formula; space group; system; theory; remark; calculated bandgap [eV]; experiment
tetragonal silver cadmium gallium selenide (AgCd₂GaSe₄); No. 121; -; r2SCAN; -; 0.86; AgCd2GaSe4 (phase not stated): band gap = 1.74 eV (77 K, approximate value)
cubic barium scandium bismuth oxide (Ba₂ScBiO₆); No. 225; -; revM06; -; 5.61; -
trigonal indium gallium aluminum nitride (In₃GaAl₂N₆); No. 156; +2.4% biaxial strain in the (0001) plane, other dimensions held; r2SCAN+D3(BJ)-ATM; -; 0.84; -
monoclinic CSi₃; No. 10; -; HSE12; -; 0.00; -
trigonal cesium plutonium bromide (Cs₂PuBr₆); No. 164; -; HISS; -; 2.93; -
CuInSb; P4/nmm; on the lattice of AuInSb; rSCAN; -; 0.00; -
ZnCdHgO3; P1; -; HSE06; -; 0.55; -
tetragonal barium rhodium cobalt arsenide (BaRhCoAs₂); No. 119; -; r2SCAN+rVV10; -; 0.00; -
orthorhombic GeO₄Ti; No. 65; at 10 GPa; HSE06; -; 2.97; -
rhombohedral CoIr₃Sb₄Se₄; No. 146; -; LDA (VWN); -; 0.65; -
trigonal CN₂O₂Y₂; No. 164; -; PBEsol; -; 3.91; -
hexagonal lithium oxide (LiO); No. 189; +2% uniaxial strain along [1-100]; PBEsol0; -; 4.78; unstrained LiO (P63/mmc): optical gap = 3.0 eV (powder, 295 K, UV/Vis diffuse reflectance)
rhombohedral Al₂AsIn₃P₄; No. 160; -; sX-LDA; -; 1.41; -
cubic AgBC₄P₄; No. 215; -; DSH; -; 5.08; -
tetragonal Ta-Mn-Ir compound TaMnIr₂; No. 123; -; r2SCAN; doubtful: it relaxed to a cell whose proportions differ from the given one's by over 8%; 0.00; -
tetragonal AsB₂N; No. 115; at 5 GPa; QSGW; -; 0.97; -
tetragonal ordered Sn₀.₁₂₅Si₀.₈₇₅; No. 115; -1% biaxial strain in the (001) plane; HSE12s; -; 0.74; -
orthorhombic indium gallium aluminum phosphide (In₂Ga₄AlP₇); No. 44; +1% uniaxial strain along [100]; r2SCAN; -; 1.54; -
monoclinic Au₂C₂N₂OS; No. 6; +3% biaxial strain in the (001) plane, other dimensions held; PBEsol+D3(BJ); -; 1.93; -
LaPt2Zn2; P4/mmm; -; HSE06; -; 0.00; -
tetragonal GeMgS₄Zn; No. 82; -; evGW0@PBEsol; -; 3.96; -
Ba2Cd2O2SeTe; P3m1; on the lattice of Ba2Zn2O2SeTe; HISS; -; 2.24; -
Heusler Co₂FeSi; -; -3.6% uniaxial strain along [001], other dimensions held; OFR2; -; 0.00; -
hexagonal BCdMg₂N₃; No. 194; on the lattice of Mg2ZnBN3; LDA; -; 0.00; -